Calculated properties

At the r²SCAN level, a free-standing 2D crystal of SbGaTe₃ (space group No. 11) (2 layers) shows an ionization potential of 4.84 eV. According to HSE06+D3, a free-standing 2D crystal of TeS₂ (space group No. 5) (2 layers) has an ionization potential of 6.19 eV. At the LDA level, the (100) ordered PbSe₀.₅Te₀.₅ surface (space group No. 141) (15.7 Å film) shows an ionization potential of 4.63 eV. According to vdW-DF-C09, a free-standing 2D crystal of Hf₂ZrSnS₈ (space group No. 6) (1 layer) has an ionization potential of 6.57 eV. According to HSE, the (010) ordered Rb₀.₄Na₀.₆Br surface (space group No. 12) (8.9 Å film) has an ionization potential of 6.34 eV. At the LDA level, a free-standing 2D crystal of InSbTe₃ (space group No. 62) (2 layers) shows an ionization potential of 5.13 eV. At the LDA level, the (112̄0) Li₂YO₆I surface (space group No. 148) (10.3 Å film) shows an ionization potential of 6.88 eV. At the BLYP level, a thin (100)-oriented layer of Ca₄GeS₅ (about 9 Å thick (on the ordered crystal's own axes)) shows an ionization potential of 4.09 eV. At the HISS level, a sheet of GaSe2 (space group P-1) (4 layers) shows an ionization potential of 5.56 eV. According to vdW-DF2, the (112̄0) Pb₃Sn₂STe₄ surface (space group No. 160) (4.4 Å film) has an ionization potential of 5.01 eV. According to LDA, a free-standing 2D crystal of ordered ZrS₁.₅Se₀.₅ (space group No. 12) (1 layer) has an ionization potential of 6.23 eV. Experimentally, ZrS1.5Se0.5 (alloy, P-3m1) has an ionisation energy of 6.74 eV ((001) face, photoemission threshold). At the LDA level, the (100) La₂SnSe₅ surface (space group No. 55) (4.0 Å film) shows an ionization potential of 6.14 eV. According to N12-SX, the (100) Cs₂MgCl₄ surface (space group No. 139) (10.1 Å film) has an ionization potential of 6.41 eV. At the GGA-PBEsol level, a (010) film of Mg2BN2Br (about 10 Å thick, with P for the outermost B) shows an ionization potential of 4.83 eV. According to HSE, the (001) BaSn₂O₃ surface (space group No. 74) (15.4 Å film) has an ionization potential of 4.64 eV. At the LDA level, a free-standing 2D crystal of YBr₃ (space group No. 148) (2 layers) shows an ionization potential of 7.59 eV.